First-principles data

With DFT (PBEsol), we obtain for the (100) VGeSb surface (P4/nmm, no. 129) (3.6 Å thick layer) a γ_surf of 1.34 J/m². With DFT (PBEsol), we obtain for Pd₄Te (P4̄2₁c, no. 114) a lowest optical-branch frequency at the BZ center (negative for an imaginary mode) of 50.81 cm^-1. Calculations on ordered MoS₀.₅Te₁.₅ (P3m1, no. 156) with r2SCAN+rVV10 yield a lattice parameter along the a axis of 3.445 Å and a unit-cell parameter c of 27.42 Å. With BEEF-vdW, we obtain for the (110) Sc₃Ni₂Ga surface (P4/mmm, no. 123) (6.7 Å thick layer) a DOS near E_F (about ±0.2 eV) of 0.746 states/eV per atom. With HISS, we obtain for the (010) Ca₆O₅F surface (C2/m, no. 12) (10.1 Å thick layer) a calculated bandgap of 0.00 eV. Calculations on the (100) Nb₃MoCN₂ surface (Immm, no. 71) (8.7 Å thick layer) with r2SCAN meta-GGA yield a work function Φ of 3.25 eV. With MS0, we obtain for AgNCS (P2₁/m, no. 11) (remark: doubtful: it includes the strain energy of another functional's geometry) a formation energy from the elements of 0.32 eV per atom. In experiments on AgNCS (C2/c), the formation enthalpy is 88 kJ/mol (298 K). Calculations on a neutral antimony antisite on the platinum site (SbPt) in MgPt₄PdSb (P4/mmm, no. 123) (28 atoms/cell) with revTPSS yield a DOS near E_F (about ±0.4 eV) of 0.338 states/eV per atom. With MS-PBEl, we obtain for the (101̄0) CsNiI₃ surface (P6₃/mmc, no. 194) (20.5 Å thick layer) (remark: not the ground state) a net spin moment of 0.40 μB per atom. Calculations on the (110) CoNiZnGe surface (F4̄3m, no. 216) (8.1 Å thick layer) with r2SCAN+rVV10 yield a work function Φ of 4.82 eV. Calculations on the (010) surface of MgCd2SSe2 (Immm) (11.0 Å film) with r2SCAN meta-GGA yield an IP of 5.46 eV. With DFT-LDA, we obtain for the (001) aluminium surface (12.0 Å thick layer) a DOS near E_F (about ±0.2 eV) of 0.430 states/eV per atom.